Computed values

Compound & Symmetry & System & Method & Remark & Result & experiment \\
\hline
ZnS & P3m1 & - & WC & - & calculated band gap 1.97 eV & ZnS (cubic, F-43m): band gap = 3.68 eV (298 K) \\
Li6UO6 & R-3m & +3% uniaxial strain along [1-100] & PBEsol+SOC & - & calculated band gap 1.81 eV & - \\
IrNiPtSi$_3$ & Pm & - & DFT-r2SCAN & - & average DOS within approximately ±0.4 eV of the Fermi level 0.192 states/eV per atom & - \\
TaPt & Pmma & - & PET-OMat-S (machine-learned potential) & - & atomic volume 16.5 Å^3/atom & - \\
AgCo$_2$Cu$_2$ & R$\bar{3}$m & - & SevenNet-0 (machine-learned potential) & - & frequency of the lowest Γ-point optical mode (negative values denote imaginary frequencies) 45.13 1/cm & - \\
Zn8SeTe7 & Pmm2 & - & GLLB-SC & - & direction-averaged hole mass m$_h$ (harmonic mean) 0.214 mₑ & - \\
HgLiPtV & F$\bar{4}$3m & - & PET-OMat-S+D3(BJ) (machine-learned potential) & - & Voigt–Reuss–Hill shear modulus 23.41 GPa; VRH Young's modulus 66.64 GPa; elastic stiffness constant C$_{11}$ 156.0 GPa; elastic stiffness constant C$_{12}$ 138.7 GPa; elastic stiffness constant C$_{44}$ 44.38 GPa; ν$_H$ 0.423 & - \\
double perovskite CrO$_6$Sr$_2$Ta & - & collinear AFM, moments changing sign from one (001) plane to the next & HLE17 & - & total magnetic moment per atom 0.00 μB/atom & - \\
AlGa$_4$NP$_4$ & P1 & (001) plane strained biaxially by -0.8% & PET-OMAD-S (machine-learned potential) & - & total energy per atom referenced to zero strain 1.262 meV/atom; mean in-plane stress σ$_∥$ (positive = tensile) -1.389 GPa & - \\
Co3Ni2 & P4/mmm & +0.75% biaxial strain in the (110) plane & DFT-r2SCAN & - & calculated band gap 0.00 eV & - \\
Rh2Ni3 & Immm & - & PBEsol+DMFT & - & largest long-lived d-shell local moment in the paramagnetic state 0.230 μ_B; max. d-shell μ$_{inst}$ 1.259 μ_B; quasiparticle mass enhancement 1.613 & - \\
TaPt4S7Se3 & P3m1 & - & rev-vdW-DF2 & - & atomic volume 19.6 Å^3/atom & - \\
MoS$_4$Te$_2$W$_2$ & Cm & - & r2SCAN+rVV10 & - & calculated band gap 0.86 eV & - \\
F$_6$HgRb$_2$Zn & Fm$\bar{3}$m & - & QSGW & - & calculated direct band gap 6.665 eV & - \\
CoCuIn$_2$Ni$_2$ & P3m1 & (0001) biaxial strain, ε$_∥$ = +3%, ε$_⊥$ = 0 & DFT-PBEsol & - & average DOS within approximately ±0.2 eV of the Fermi level 0.700 states/eV per atom; spin polarization near E$_F$ -16.76 %; maximum local spin moment 0.845 μ_B; mean in-plane stress σ$_∥$ (positive = tensile) 9.539 GPa & - \\
Mg$_2$O$_8$P$_2$Sr & P$\bar{3}$ & - & DFT-HSE06 & - & calculated band gap 6.71 eV & - \\
B$_3$N$_4$Sc & P$\bar{4}$3m & - & DFT-r2SCAN & - & ν$_H$ 0.375; polycrystalline P-wave velocity 10.25 km s⁻¹; v$_t$ (polycrystal) 4.590 km s⁻¹; θ$_D$ from elastic constants 776.3 K & - \\
Mg5Ag6In & Immm & - & PET-MAD-S 1.6 (machine-learned potential) & without LO-TO splitting & maximum zone-center phonon frequency (no LO-TO splitting) 245 1/cm & - \\
MnMoP$_2$ & P6$_3$/mmc & - & DFT-r2SCAN & - & average DOS within approximately ±0.2 eV of the Fermi level 0.450 states/eV per atom; spin polarization near E$_F$ -34.75 %; maximum local spin moment 2.574 μ_B & - \\
Ag$_2$MgSe$_4$Sn & I$\bar{4}$ & - & DFT-r2SCAN & - & direction-averaged hole mass m$_h$ (harmonic mean) 0.313 mₑ & - \\
Co$_2$CuZr$_3$ & P4/mmm & (001) plane strained biaxially by +1% & EAM (force field) & - & atomic volume 16.2 Å^3/atom & - \\
Nb$_2$TaW$_5$ & Cmcm & - & PET-MAD-S 1.6 (machine-learned potential) & - & Voigt–Reuss–Hill shear modulus 83.05 GPa; VRH Young's modulus 217.2 GPa; ω$_{max}$(Γ) of the simulation cell 228.8 1/cm; configurational energy (I4/mmm ordering taken as zero) -3.332 meV/atom; ν$_H$ 0.308; polycrystalline P-wave velocity 4.322 km s⁻¹ & - \\
Au$_3$Mo$_4$O$_{12}$ & Im$\bar{3}$ & - & PBEsol+DMFT & - & largest long-lived d-shell local moment in the paramagnetic state 0.156 μ_B; max. d-shell μ$_{inst}$ 1.648 μ_B; quasiparticle mass enhancement 1.180 & - \\
InGa3N2As2 & Cm & at 3 GPa & DFT-r2SCAN & - & unit cell dimension a 13.05 angstrom; b-axis length 3.724 angstrom; unit cell dimension c 6.280 angstrom; theoretical density 6.064 g cm⁻³; mean NN distance 2.102 angstrom & - \\
Al$_4$Ga$_2$InN$_{10}$Sc$_3$ & C2 & - & DFT-r2SCAN & - & calculated direct band gap 2.981 eV & - \\
Cu$_2$I$_6$Te & R$\bar{3}$ & - & DFT (LDA) & - & atomic volume 32.6 Å^3/atom & - \\
MoRu$_3$Si$_2$ & P4/mmm & - & optB88-vdW & - & average DOS within approximately ±0.2 eV of the Fermi level 0.447 states/eV per atom & - \\
TaTe$_2$ & P$\bar{6}$m2 & - & BEEF-vdW & - & average DOS within approximately ±0.4 eV of the Fermi level 0.724 states/eV per atom & - \\
MoO$_3$-II & P2$_1$/m & (001) biaxial strain, ε$_∥$ = -1.5%, ε$_⊥$ = 0 & MS-B86bl & - & calculated direct band gap 2.773 eV & MoO3 (orthorhombic alpha-MoO3, Pnma): smallest direct gap = 3.2 eV (nanostructure, diffuse reflectance spectroscopy) \\
ZrTaNbMoS8 & Pmm2 & - & rVV10 & - & formation energy per atom -1.15 eV/atom & - \\
Mo$_2$Ru$_3$W$_3$ & Pm & - & LDA+SOC & - & average DOS within approximately ±0.2 eV of the Fermi level 1.022 states/eV per atom & - \\
Y2Cr2Si3 & C2/m & - & DFT-PBEsol & - & average DOS within approximately ±0.2 eV of the Fermi level 0.717 states/eV per atom & - \\